Calculated properties

According to r2SCAN meta-GGA, In2GaYN4 [Pm] (at 3 GPa) has a lattice parameter a of 5.468 Å, a length of lattice vector b of 3.494 Å, a length of lattice vector c of 6.172 Å, a density ρ of 6.256 g cm⁻³, a mean distance to the closest neighbouring atom of 2.059 Å and a shortest bond length from Y to its first coordination sphere of 2.201 Å.

According to DFT-LDA, TaTiC2 [P4/mmm] has a cell volume per atom of 10.3 Å³/atom.

At the AM05 level, an atomically thin sheet of TaSnSe4 (+2% biaxial strain in its plane) shows a work function φ of 5.42 eV.

According to MACE-MPA-0 (machine-learned potential), Ag2Cu3PdSn2 [Pm] has a lowest Γ-point phonon frequency excluding acoustic modes (imaginary reported as negative) of 51.07 cm⁻¹.

According to DFT (PBEsol), Sr2NbTiO6 [P4/mmm] (at 8 GPa) has a cell volume per atom of 11.9 Å³/atom.

At the DFT (PBE) level, Ta3NbO10 [Pm] (+1% uniaxial strain along [001]) shows a cell volume per atom of 14.2 Å³/atom.

Experimentally, unstrained Cu2O (Pn-3m) has a highest zone-centre phonon of 79 meV (Γ4- (Γ15-) mode). At the MACE-MPA-0+D3(BJ) (machine-learned potential) level, cuprite (copper(I) oxide) (+1.5% uniaxial strain along [001], other dimensions held) (remark: without LO-TO splitting) shows an ω_max(Γ) of 618 cm⁻¹.

At the DFT (PBEsol) level, GeSi3O8 [Cmmm] (-0.8% biaxial strain in the (001) plane) shows a lowest Γ-point phonon frequency excluding acoustic modes (imaginary reported as negative) of 196.8 cm⁻¹, an average ε∞ of 3.659 and a polarization-averaged long-wavelength refractive index of 1.913.

According to r2SCAN+D3(BJ), Mo4Se7Te [Cm] (-1% uniaxial strain along [001]) has a hole eff. mass (directional harmonic avg.) of 1.032 m_e, a strain energy of 1.166 meV per atom and a tension-positive uniaxial stress of -1.690 GPa.

According to DFT (PBE), YMnSb [Pnma] has a lattice parameter a of 7.462 Å, a length of lattice vector b of 4.280 Å and a length of lattice vector c of 8.324 Å.

In the lab, SiO2 (P42/mnm) shows an optical gap of 8.75 eV (single crystal, 290 K, optical absorption threshold). At the HSEsol level, silicon dioxide (SiO2) [Fd-3m] shows a computed lowest direct bandgap of 7.250 eV.

At the MACE-MPA-0 (machine-learned potential) level, CsSr2AsCl2 [P-6m2] (+0.75% shear strain between [0001] and [1-100]) (remark: without LO-TO splitting) shows an ω_max(Γ) of 181 cm⁻¹.

At the DFT (PBEsol) level, Ta4VC5 [R-3m] shows an E_form of -0.62 eV/atom.

At the PBE+U level, Co2TeO6 [P42/mnm] shows a cell volume per atom of 10.7 Å³/atom.

At the DFT-LDA level, MgZn2O3 [P3m1] (+0.75% biaxial strain in the (10-10) plane) shows a hole eff. mass (directional harmonic avg.) of 0.777 m_e.

At the HSE06@PBE level, zinc-blende SiGe (-1.6% biaxial strain in the (001) plane) shows a computed lowest direct bandgap of 2.648 eV.

According to DFT (PBEsol), rock-salt tin antimonide (+0.8% biaxial strain in the (001) plane) has a lowest Γ-point phonon frequency excluding acoustic modes (imaginary reported as negative) of 74.38 cm⁻¹.

Experimentally, GeS (Pnma) has a band gap of 1.7 eV (approximate value). At the rVV10 level, germanium monosulfide (GeS) [Cmcm] shows a computed electronic band gap of 0.73 eV.

At the DFT (PBEsol) level, Ta2GaC MAX phase [P63/mmc] (-1% uniaxial strain along [0001]) shows a computed electronic band gap of 0.00 eV.

According to rev-vdW-DF2, Cd4SSe2Te [P4mm] has a cell volume per atom of 24.0 Å³/atom.

At the DFT (PBE) level, Cd5STe4 [R3m] shows a density ρ of 5.378 g cm⁻³, a mean distance to the closest neighbouring atom of 2.773 Å, a lattice parameter a of 4.586 Å, a length of lattice vector c of 56.18 Å and an average of the 4 shortest interatomic distances from the Cd site of 2.811 Å.

At the LAK level, La2YAl3O9 [P4/mmm] (+0.75% biaxial strain in the (001) plane) (remark: doubtful) shows a hole eff. mass (directional harmonic avg.) of 0.958 m_e.

At the r2SCAN meta-GGA level, 211 MAX phase vanadium aluminum carbide shows a cell volume per atom of 11.8 Å³/atom.

As measured, unstrained HfO2 (phase not stated) has a smallest direct gap of 5.9 eV. According to GLLB-SC, HfO2 [P42/nmc] (-1.2% biaxial strain in the (100) plane) has a computed lowest direct bandgap of 7.808 eV.